formula; symmetry; system; measured; method; remark; result
tetragonal TaPd₆Zn; P4/mmm, #123; (112) slab; -; r2SCAN; -; γ_surf 1.8 J m-2
monoclinic Na₂HfTe₃; C2/m, #12; (10-1) slab; -; r2SCAN+rVV10; -; ionization potential 5.1 eV
LiAgGa2Te4; I-4; neutral Ag vacancy, Ag-rich; -; r2SCAN+rVV10; -; ΔE_f 0.7 eV
rocksalt MgTe; -; -; "MgTe (F-43m): band gap = 3.5 eV (quoted in the Experimental column of Table 1); MgTe (phase not stated): band gap = 3.49 eV"; HSE06; -; "calculated minimum vertical gap between the valence and conduction bands 3.10 eV; calculated electronic band gap E_g with SOC included 0.78 eV"
CdSnSb2; I-42d; (103) surface; -; r2SCAN+rVV10; -; γ_surf 0.6 J m-2
monoclinic Pt₅Si₂; C2/c, #15; (311) slab; -; r2SCAN; -; work function φ 5.3 eV
orthorhombic Ho₂PSe; Pmmn, #59; (010) slab; -; r2SCAN; on (010), N next to Ho, H to Ho and P; "r²SCAN barrier height ΔE‡ for dissociating adsorbed NH₃ 1.30 eV; r2SCAN activation energy for NH₃ dissociation from the gas phase 0.31 eV; TS energy for NH₃ bond scission calculated with the r2SCAN meta-GGA 0.306 eV"
Zr5Ti7O24; Pc; -; -; r2SCAN; -; formation enthalpy -3.5 eV/atom
triclinic BiCu₁₆Ga₁₅Te₁₆S₁₆; P1, #1; -; -; r2SCAN with spin-orbit coupling; -; "r2SCAN spin splitting at the valence band maximum 8 meV; coefficient of the k-linear term in the valence-band-edge spin splitting calculated with r2SCAN 0.39 eV Å; Rashba character of the spin texture around the valence band maximum in r²SCAN 69 %; fraction of the valence-band-edge spin texture along a single axis (r2SCAN) 87 %; r2SCAN overall share of valence-band-edge spins along a single axis 86 %"
tetragonal CaB₄; P4/mbm, #127; (001) slab; -; r2SCAN; -; work function φ 2.9 eV
orthorhombic TiVO₄; C222₁, #20; -; -; HSE06; -; magnetic moment 0.2 μB per atom
kesterite Cu₂ZnSnS₄; -; -; density = 4.404 g/cm³ (single crystal); HSE06; -; "calculated minimum vertical gap between the valence and conduction bands 1.43 eV; calculated electronic band gap E_g with SOC included 1.43 eV; calculated density 4.51 g/cc; formation energy with respect to competing phases -19 meV per atom"
rhombohedral AgAsF₆; R-3, #148; (20-25) slab; -; band alignment in G0W0 (on r2SCAN's bands); a learned potential puts a cut that couldn't be used 0.35 J/m² lower; "G0W0 ionization potential of the most stable surface 9.76 eV; E_vac − E_CBM (G0W0, most stable face) 3.27 eV"
Nb3Al2N; P4132; -; -; r2SCAN; -; formation enthalpy -0.8 eV/atom
trigonal BiGaTeO₆; P-31c, #163; -; -; r2SCAN+rVV10; -; magnetic moment 0.0 μB per atom
monoclinic Rb₂KGdI₆; C2, #5; -; -; r2SCAN+rVV10; -; formation enthalpy -1.6 eV/atom